First-principles data

GeSe (space group P63mc) | r2SCAN+rVV10 | mean atomic volume 28 A^3/atom; vs lab value: GeSe (Pnma): volume = 22.57 Å³/atom (diffraction)
silver zirconium fluoride Ag₇Zr₆F₃₁ (space group #148), -1% uniaxial strain along [11-20] | evGW0@r2SCAN | calculated VBM–CBM gap 6.3 eV
TiSi (space group Cmmm) | r2SCAN | electronic density of states near the Fermi level (within about 0.2 eV) 0.512 states/eV per atom | average Fermi velocity 4.608 10⁵ m/s
FrKLaAgCl₆ (space group #216) | r2SCAN | E_onset (α = 10 μm⁻¹) 5.176 eV | reflectance at 589 nm 8.066 % | 589 nm refractive index 1.793 | imaginary part of the refractive index at 589 nm 0.000 | 193 nm refractive index 2.601 | imaginary part of the refractive index at 193 nm 0.776
wurtzite LiBr, at 1.5 GPa | PBEsol | static dielectric constant κ 5; vs lab value: LiBr (Fm-3m) at ambient pressure: static permittivity = 13.2 (single crystal, 293 K, at 1 kHz)
Co-Cu-Al compound Co₃CuAl₃ (space group #160), +3% uniaxial strain along [0001], other dimensions held | PBEsol (remark: doubtful) | mean nearest-neighbor separation 2.491 angstrom | shortest center-to-vertex distance in the Co coordination polyhedron 2.419 angstrom | longest Co–X distance (X = first-shell neighbor) 2.654 angstrom
Hg₄SeS (space group #166) | PBEsol | formation energy from the elements 0.0 eV/atom
V2CoPd9 (space group P4/mmm) | PBEsol | mean atomic volume 14 A^3/atom
zinc iridium fluoride ZnIrF₆ (space group #163) | HISS | mean atomic volume 13 A^3/atom
lithium titanium rhodium germanide LiTiRhGe (space group #216) | PBEsol | density 7.155 g/cm³ | mean nearest-neighbor separation 2.589 angstrom | a 5.980 angstrom | mean bond length between the Ti site and its 8 nearest neighbours 2.589 angstrom
SnC₂N₂Se₂ (space group #2) | vdW-DF | calculated direct gap Eg,dir 2.302 eV
lead cadmium sulfide Pb₃Cd₂S₅ (space group #139) | PBEsol | me* 0.24 m_0
Sc₂GeN (space group #194) | OFR2 | formation energy from the elements -1.4 eV/atom
gamma-CuTi-type TiAg, +1.6% uniaxial strain along [110] | EAM (force field) | strain energy 0.592 meV per atom | uniaxial stress σ (positive in tension) 0.665 GPa
corundum-type Mg₄Ta₂O₉ (space group #165) | HSEsol | calculated VBM–CBM gap 5.8 eV
SnPtTe4 (space group C2/m) | LDA+SOC | electronic density of states near the Fermi level (within about 0.2 eV) 0.259 states/eV per atom
niobium molybdenum rhenium sulfide Nb₂MoReS₈ (space group #156) | r2SCAN | net magnetization 0.2 μ_B/atom
Mg4ZnS5 (space group R-3m), on the lattice of Mg4ZnSe5 | HSE06 | calculated direct gap Eg,dir 2.942 eV | 50th-percentile optical transition energy 6.826 eV
Fe2Co7Pt3 (space group Cm), -3% biaxial strain in the (001) plane | PBEsol | mean atomic volume 11 A^3/atom
AlInSi₂O₆ (space group #149) | HSE03 | calculated VBM–CBM gap 1.1 eV
europium copper arsenide EuCuAs (space group #109) | HSE06 | net magnetization 2.3 μ_B/atom; vs lab value: EuCuAs (hexagonal Ni2In-type, P63/mmc): saturation moment per atom = 2.333 μB (single crystal, in a saturating field, 2 K, vibrating sample magnetometry)
lanthanum iridium oxide La₆IrO₁₂ (space group #148), +2% biaxial strain in the (0001) plane | PBEsol | calculated VBM–CBM gap 0.6 eV
SiC (space group #156), -2% uniaxial strain along [1-100] | LDA | mean atomic volume 10 A^3/atom; vs lab value: unstrained SiC (R3m): volume = 10.36 Å³/atom (diffraction)
MgTaPtAu (space group P4mm) | LDA | calculated VBM–CBM gap 0.0 eV